Computed values

## ordered Sc0.5In0.5N [P4/mmm], +5.4% [001]/[110] shear strain
r2SCAN meta-GGA results
total energy per atom referenced to zero strain: 15.62 meV per atom
shear stress τ: 7.630 GPa

## layered LiO2Rh [R-3m], [11-20] axis strained by +1.6%, remaining dimensions unchanged
DFT (PBEsol) results
total energy per atom referenced to zero strain: 1.825 meV per atom
uniaxial stress (+ tensile, − compressive): 4.158 GPa

## rhombohedral BaO3Ti, uniaxial [0001] strain of -1.5%
r2SCAN meta-GGA results
effective mass of electrons: 0.93 m0
measured: unstrained BaO3Ti (P4mm): electron mass 6.5 m_e

## Ru3Pt [P-6m2]
DFT (PBEsol) results
length of lattice vector a: 2.711 Å
lattice constant c: 8.652 Å
density: 15.02 g cm⁻³
average nearest-neighbor distance ⟨dNN⟩: 2.618 Å

## HfRuTi2N4 [P4mm]
DFT (PBE) results
D(E) averaged from about 0.2 eV below to about 0.2 eV above EF: 0.543 states/eV per atom

## TaMo3N4 [P-6m2]
r2SCAN meta-GGA results
volume per atom: 10.2 Å^3/atom

## WC-type SZr [P-6m2]
PET-OMAD-S (machine-learned potential) results
remark: without LO-TO splitting
highest-frequency Γ mode without LO–TO splitting: 330 1/cm

## AsSiW [P4/nmm]
DFT (PBE) results
volume per atom: 15.6 Å^3/atom

## Cu2PtW [P4/mmm]
PET-OMat-S (machine-learned potential) results
volume per atom: 14.1 Å^3/atom

## ordered Sn0.5Ge0.5O2 [Cmmm]
DFT (PBEsol) results
bulk modulus: 210 GPa

## NTa [P-62m], +3% [11-20]/[1-100] shear strain
DFT (PBEsol) results
D(E) averaged from about 0.2 eV below to about 0.2 eV above EF: 0.098 states/eV per atom
direction-averaged Drude plasma frequency: 3.245 eV
directionally averaged resistivity–mean free path product: 34.69 10⁻¹⁶ Ω m²
total energy per atom referenced to zero strain: 5.278 meV per atom
shear stress τ: 5.016 GPa

## ordered Ga0.5Al0.5P [P-4m2]
DFT-LDA results
hole effective mass (harmonic mean over directions): 0.266 m0

## L12 Ga3Sc
DFT (PBEsol) results
volume per atom: 16.6 Å^3/atom
measured: volume 17.17 Å³/atom (diffraction)

## LiTi2 [I4/mmm]
DFT (PBEsol) results
density: 3.202 g cm⁻³
average nearest-neighbor distance ⟨dNN⟩: 2.731 Å
length of lattice vector a: 2.754 Å
lattice constant c: 14.04 Å
average nearest-neighbor distance at the 12-coordinate Li site: 3.062 Å

## hcp Cd
PET-OMat-S (machine-learned potential) results
Hill shear modulus: 8.05 GPa
Young's modulus (Voigt–Reuss–Hill average): 22.68 GPa
c11: 60.49 GPa
c12: 44.58 GPa
c13: 33.90 GPa
c33: 41.89 GPa
measured: shear modulus 24.1 GPa, Young's modulus 50 GPa (hcp), C11 121 GPa (hcp, single crystal), C12 39.5 GPa (hexagonal, single crystal, 300 K), C13 40.53 GPa (hcp, single crystal, 300 K, adiabatic), C33 50.85 GPa (single crystal, 300 K)

## 2H-S2Sn, (0001)-plane biaxial strain: +0.5%
PBE+D3(BJ) results
Hill shear modulus: 23.21 GPa
Young's modulus (Voigt–Reuss–Hill average): 57.21 GPa
c11: 122.8 GPa
c12: 31.70 GPa
c13: 14.41 GPa

## A15 CoV3
LAK results
remark: doubtful: it includes the strain energy of another functional's geometry
formation energy from the elements: -0.05 eV per atom

## AlN2Ti [I-42d]
PET-OMAD-S (machine-learned potential) results
remark: without LO-TO splitting
highest-frequency Γ mode without LO–TO splitting: 632 1/cm

## antifluorite Li2S [Fm-3m], (110)-plane biaxial strain: +3%
GW (G0W0 from PBE) results
calculated bandgap energy: 4.89 eV

## rock-salt SrS [Fm-3m]
PW91 results
hole effective mass (harmonic mean over directions): 0.522 m0

## rock-salt BaSe [Fm-3m], at 1 GPa
PET-OMat-S (machine-learned potential) results
volume per atom: 36.4 Å^3/atom
measured: BaSe (Fm-3m) at ambient pressure: volume 35.94 Å³/atom (diffraction)

## Bi [Im-3m]
DFT (PBE) results
volume per atom: 31.6 Å^3/atom
measured: Bi (R-3m): volume 35.38 Å³/atom (diffraction)

## rock-salt ZrN [Fm-3m]
PET-OMAD-S (machine-learned potential) results
Hill shear modulus: 134.1 GPa
Young's modulus (Voigt–Reuss–Hill average): 339.1 GPa
c11: 530.4 GPa
c12: 94.76 GPa
c44: 95.86 GPa
frequency of the highest optical mode at Γ in the computed cell: 501.6 1/cm
measured: shear modulus 160 GPa, Young's modulus 510 GPa (fcc), C11 471 GPa (295 K, neutron scattering), C12 88 GPa (rock salt), C44 138 GPa (rock salt)

## GaAlN2 [P4/mmm], at 5 GPa
GW (G0W0 from PBEsol) results
calculated minimum direct band gap: 3.792 eV

## NTiW [R3m]
DFT (PBEsol) results
D(E) averaged from about 0.2 eV below to about 0.2 eV above EF: 0.552 states/eV per atom
mean carrier speed at the Fermi energy: 4.062 10⁵ m/s
Hill shear modulus: 88.72 GPa
Young's modulus (Voigt–Reuss–Hill average): 240.2 GPa
c11: 444.8 GPa
c12: 148.0 GPa

## BLiO4Si [I-4], external pressure of 5 GPa
DFT (PBEsol) results
calculated minimum direct band gap: 7.324 eV

## purple plague (Al2Au)
DFT (PBE) results
D(E) averaged from about 0.2 eV below to about 0.2 eV above EF: 0.305 states/eV per atom
mean carrier speed at the Fermi energy: 10.94 10⁵ m/s

## B3 BeTe, (001)-plane biaxial strain: -0.8%
PBEsol on HSE06 bands + spin-orbit coupling results
isotropically averaged electron mobility μe at 300 K: 502.9 cm2/V·s
average in-plane electron mobility at 300 K (strain plane): 408.5 cm2/V·s
electron mobility perpendicular to the strained plane at 300 K: 691.7 cm2/V·s
isotropically averaged hole mobility (T = 300 K): 795.0 cm2/V·s
mean μp within the strained plane at T = 300 K: 821.4 cm2/V·s
mobility of holes along the normal to the strained plane at T = 300 K: 742.1 cm2/V·s
measured: unstrained BeTe (zincblende, F-43m): hole mobility 20 cm²/(V s) (298 K)

## Ti3W5 [R32]
r2SCAN meta-GGA results
bulk modulus: 229 GPa

## HNa [Fm-3m]
DFT (PBE) results
bulk modulus: 23 GPa
measured: bulk modulus 19 GPa (NaCl)

## antifluorite Na2Te, external pressure of 4 GPa
r²SCAN+D3(BJ) results
remark: doubtful
hole effective mass (harmonic mean over directions): 0.698 m0

## ordered CaTe0.75S0.25 [Pm-3m]
DFT (PBEsol) results
effective mass of electrons: 0.34 m0